AuNi3Sn2 in P6_3/mmc / vdW-DF-cx (remark: doubtful) / electronic density of states near the Fermi level (within about 0.4 eV): 0.540 states/eV per atom
Al5Sb3Se3 in Pmm2, +2.4% [010] uniaxial strain, lateral dimensions fixed / r2SCAN+D4 / directionally averaged hole effective mass (harmonic mean): 0.282 m0
Bi3O2S3 in I4/mmm / r2SCAN+D3(BJ) / theoretical bandgap energy: 0.5 eV
Al4CoRu2 in R-3m / DFT-HSE06 / formation energy per atom: -0.5 eV atom⁻¹
C4H5NO3 in P2_12_12_1, at p = 4 GPa / DFT (LDA) (remark: doubtful) / directionally averaged hole effective mass (harmonic mean): 5.105 m0
Au2CdPbS3Te in Cm / DFT-PBEsol (remark: doubtful: the cell's symmetry or starting geometry may have kept it from a lower structure) / bulk elastic modulus: 59 GPa
1T-HfTe2 in P-3m1, +1.5% shear strain between [1-100] and [11-20] / r2SCAN+D3(BJ) / electronic density of states near the Fermi level (within about 0.2 eV): 0.163 states/eV per atom / avg. Fermi velocity v_F: 3.693 10⁵ m/s / E(ε) − E(0): 0.715 meV per atom / τ: 0.505 GPa
bromoform (CHBr3) in P6_3, at p = 2 GPa / DFT (LDA) / conduction-band effective mass: 0.82 m0
MgSc2Se4 (magnesium scandium selenide) in P-42m / DFT-PBEsol / conduction-band effective mass: 1.22 m0
Mg2Y3 in P4/mmm, at 3 GPa / revTPSS (remark: doubtful) / refractive index n (λ = 193 nm): 1.229
Al2As3Ga2N in P-4m2, (001) biaxial strain, ε = +0.75% / GFN1-xTB (tight binding) / volume: 20 A^3/atom
LaSO in Cmce / DFT-HSE06 / theoretical E_g (direct): 3.135 eV
CrCuIn2S4 in Amm2 / MACE-MPA-0 (machine-learned potential) / volume: 23 A^3/atom
BaBiBrCa in R-3m, keeping the BaCaSbBr lattice / LAK / conduction-band effective mass: 0.66 m0
AsO6SbSr in P312, shear strain of +4.5% between the [1-100] and [0001] directions / DFT-PBEsol / strong-absorption onset (α = 10 μm⁻¹): 4.161 eV / R(589 nm): 11.19 % / refractive index n (λ = 589 nm): 2.005 / k at 589 nm: 0.000 / refractive index n (λ = 193 nm): 1.941 / k at 193 nm: 0.231
ZrSnS2Se2 in P3m1, -2.4% biaxial strain in the (0001) plane / r2SCAN+D3(BJ) / conduction-band effective mass: 0.42 m0
FK3Te in Pm-3m / PET-OMat-S (machine-learned potential) / bulk elastic modulus: 20 GPa
Sr2PdPt5Al4 in Cmmm / DFT-r2SCAN / bulk elastic modulus: 134 GPa
Li2SnTe3 in Cm, Cm order / SevenNet-0 (machine-learned potential) / formation energy per atom: -0.6 eV atom⁻¹
Ca2Ge2P2PdRh3 in C2 / M11-L / electronic density of states near the Fermi level (within about 0.2 eV): 0.532 states/eV per atom
CoSn2 (cobalt distannide) in I4/mcm / BEEF-vdW / theoretical bandgap energy: 0.0 eV
Al2CoPd6 in Fmmm / DFT-r2SCAN (remark: doubtful: the cells may be in different spin or electronic states, so their differences needn't come from the stated change) / electronic density of states near the Fermi level (within about 0.2 eV): 0.703 states/eV per atom / spin polarization near the Fermi level: -58.74 % / largest on-site spin moment: 2.105 Bohr magnetons
C7H6ClNO4S in P-1, -1% [001] uniaxial strain / rVV10 (remark: doubtful: the cell may not be fully relaxed) / volume: 11 A^3/atom [experimental value: unstrained C7H6ClNO4S (P-1): volume = 11.39 Å³/atom (298 K, diffraction)]
BN2Sc in C2/m / DFT (LDA) / electronic density of states near the Fermi level (within about 0.2 eV): 0.120 states/eV per atom